Simulation summary

With PW91, we obtain for HfZrNi6 in #187 (-1.5% equibiaxial strain in (10-10)) a mean density of states in a window of roughly ±0.2 eV centred on E_F of 0.253 states/eV per atom.

With r²SCAN, we obtain for K in #229 (remark: doubtful: the k-mesh, or the interpolation on it, may be too coarse) a mean density of states in a window of roughly ±0.2 eV centred on E_F of 0.676 states/eV per atom and a Fermi-surface average of v_F of 9.107 10⁵ m/s.

Calculations on AlSb in #59 with WC yield a mean density of states in a window of roughly ±0.2 eV centred on E_F of 0.498 states/eV per atom and a Fermi-surface average of v_F of 7.205 10⁵ m/s.

Calculations on LaNi2Ge2 in #139 (external pressure of 8 GPa) with r²SCAN yield a mean density of states in a window of roughly ±0.2 eV centred on E_F of 0.686 states/eV per atom.

Calculations on YFe2Si2 in I4/mmm with PW91 yield a mean density of states in a window of roughly ±0.2 eV centred on E_F of 0.912 states/eV per atom.

With rSCAN, we obtain for Ir2Ni in #164 (in the unit cell of Co2Ni) a mean density of states in a window of roughly ±0.2 eV centred on E_F of 0.901 states/eV per atom and a Fermi-surface average of v_F of 5.374 10⁵ m/s.

With LDA, we obtain for ZrSi in P63/mmc (+0.8% biaxial strain in the (0001) plane) (remark: doubtful: the k-mesh, or the interpolation on it, may be too coarse) a mean density of states in a window of roughly ±0.2 eV centred on E_F of 0.348 states/eV per atom and a Fermi-surface average of v_F of 4.067 10⁵ m/s.

With PBE, we obtain for FeCoNi in #10 (-0.8% [001] uniaxial strain) a mean density of states in a window of roughly ±0.2 eV centred on E_F of 0.820 states/eV per atom, a near-E_F spin polarization of -62.35 %, a largest atomic spin magnetic moment of 2.643 μ_B, a strain energy of 0.747 meV/atom and a uniaxial stress (+ tensile, − compressive) of -2.583 GPa.

With PBE, we obtain for Ir a mean density of states in a window of roughly ±0.2 eV centred on E_F of 0.947 states/eV per atom, a Fermi-surface average of v_F of 7.732 10⁵ m/s, a Hill shear modulus of 232.1 GPa, a Hill-averaged Young's modulus of 573.4 GPa, an elastic stiffness constant C11 of 607.6 GPa and an elastic stiffness constant C12 of 238.2 GPa. As measured, it has a shear modulus of 210 GPa (fcc, 293 K), a Young's modulus of 517 GPa (fcc, 293 K, static), a C11 of 580 GPa (single crystal, 300 K) and a C12 of 252 GPa (0 K).

With revTPSS, we obtain for NbO2 in I41/amd a mean density of states in a window of roughly ±0.2 eV centred on E_F of 0.242 states/eV per atom.

Calculations on BeAl in #187 with revPBE yield a mean density of states in a window of roughly ±0.2 eV centred on E_F of 0.368 states/eV per atom and a Fermi-surface average of v_F of 12.15 10⁵ m/s.

With vdW-DF2, we obtain for HfTi3 in #44 (-2.4% [100] uniaxial strain) a mean density of states in a window of roughly ±0.2 eV centred on E_F of 1.151 states/eV per atom, a Fermi-surface average of v_F of 2.495 10⁵ m/s, a strain energy of 3.808 meV/atom and a uniaxial stress (+ tensile, − compressive) of -2.896 GPa.

With PBE, we obtain for Sr2RuTaO6 in #123 a mean density of states in a window of roughly ±0.2 eV centred on E_F of 0.316 states/eV per atom, a near-E_F spin polarization of -23.76 % and a largest atomic spin magnetic moment of 0.587 μ_B.

With PBEsol, we obtain for HfVO4 in #65 (+1.6% [100] uniaxial strain) a mean density of states in a window of roughly ±0.2 eV centred on E_F of 0.609 states/eV per atom, a near-E_F spin polarization of 100 %, a largest atomic spin magnetic moment of 1.022 μ_B, a strain energy of 2.945 meV/atom and a uniaxial stress (+ tensile, − compressive) of 5.307 GPa.

Calculations on Co3Fe in #221 with PBEsol (remark: doubtful) yield a mean density of states in a window of roughly ±0.2 eV centred on E_F of 1.116 states/eV per atom and a near-E_F spin polarization of -53.71 %.

With PBEsol, we obtain for Nb4CN2 in I4/mmm (-1.5% biaxial strain in the (001) plane) a mean density of states in a window of roughly ±0.2 eV centred on E_F of 0.472 states/eV per atom.

With revPBE, we obtain for Cd4SnS3Te2 in I4mm (at 1.5 GPa) a mean density of states in a window of roughly ±0.2 eV centred on E_F of 0.161 states/eV per atom.

With WC, we obtain for Ag3Sn in #187 (external pressure of 10 GPa) a mean density of states in a window of roughly ±0.2 eV centred on E_F of 0.257 states/eV per atom and a Fermi-surface average of v_F of 12.41 10⁵ m/s.

With r²SCAN, we obtain for Nb4AsP3 in #5 (shear strain of +4.5% between the [001] and [010] directions) (remark: doubtful) a mean density of states in a window of roughly ±0.2 eV centred on E_F of 0.092 states/eV per atom.

Calculations on A15 Zr3Au with RPBE yield a mean density of states in a window of roughly ±0.2 eV centred on E_F of 1.083 states/eV per atom.

Calculations on CaSi2 in Fm-3m with r²SCAN yield a mean density of states in a window of roughly ±0.2 eV centred on E_F of 0.423 states/eV per atom, a Fermi-surface average of v_F of 6.033 10⁵ m/s and a ΔE relative to R-3m of 978.7 meV/atom.

Calculations on TaVSe5 in I4mm (at 3 GPa) with r²SCAN yield a mean density of states in a window of roughly ±0.2 eV centred on E_F of 0.579 states/eV per atom.

With PBE, we obtain for Ti4MoN5 in #12 (-3% equibiaxial strain in (001)) a mean density of states in a window of roughly ±0.2 eV centred on E_F of 0.363 states/eV per atom.

With PBEsol, we obtain for La2Ni2Ga3Al in Amm2 (+3% biaxial strain in the (010) plane) a mean density of states in a window of roughly ±0.2 eV centred on E_F of 0.749 states/eV per atom, a strain energy of 18.98 meV/atom and a ⟨σ_∥⟩ (tension positive) of 4.935 GPa.

Calculations on Fe2PdNi in P4/mmm (+3% biaxial strain in the (001) plane) with PBEsol yield a mean density of states in a window of roughly ±0.2 eV centred on E_F of 0.703 states/eV per atom, a Fermi-surface average of v_F of 4.310 10⁵ m/s, a near-E_F spin polarization of -56.53 %, a largest atomic spin magnetic moment of 2.790 μ_B and a ⟨σ_∥⟩ (tension positive) of 7.691 GPa.

Calculations on Ti in #225 with LDA yield a mean density of states in a window of roughly ±0.2 eV centred on E_F of 1.570 states/eV per atom, a Fermi-surface average of v_F of 3.792 10⁵ m/s, a Hill shear modulus of 32.90 GPa, a Hill-averaged Young's modulus of 90.74 GPa, an elastic stiffness constant C11 of 146.3 GPa and an elastic stiffness constant C12 of 114.6 GPa. When Ti (hcp, P63/mmc) is measured, the Young's modulus is 117 GPa. When Ti (α hcp, P63/mmc) is measured, the shear modulus is 43 GPa.

Calculations on Hg3P2 in #224 with PBE+D3 yield a mean density of states in a window of roughly ±0.2 eV centred on E_F of 0.387 states/eV per atom.

Calculations on SnSeTe in #156 ((0001) biaxial strain, ε_∥ = +2%, ε_⊥ = 0) with LDA yield a mean density of states in a window of roughly ±0.2 eV centred on E_F of 0.547 states/eV per atom and a Fermi-surface average of v_F of 7.204 10⁵ m/s.

Calculations on GeWS3Se in #156 (external pressure of 3 GPa) with LDA yield a mean density of states in a window of roughly ±0.2 eV centred on E_F of 0.331 states/eV per atom.

Calculations on CoCu in #65 (external pressure of 10 GPa) with PBEsol yield a mean density of states in a window of roughly ±0.2 eV centred on E_F of 0.959 states/eV per atom, a Fermi-surface average of v_F of 3.348 10⁵ m/s, a near-E_F spin polarization of -66.28 % and a largest atomic spin magnetic moment of 1.643 μ_B.

Calculations on CsInCl3 in #194 with LDA yield a mean density of states in a window of roughly ±0.2 eV centred on E_F of 0.782 states/eV per atom.

Calculations on L21 MnAu2Al with LDA yield a mean density of states in a window of roughly ±0.2 eV centred on E_F of 0.396 states/eV per atom, a Fermi-surface average of v_F of 7.802 10⁵ m/s, a near-E_F spin polarization of -22.70 % and a largest atomic spin magnetic moment of 3.617 μ_B.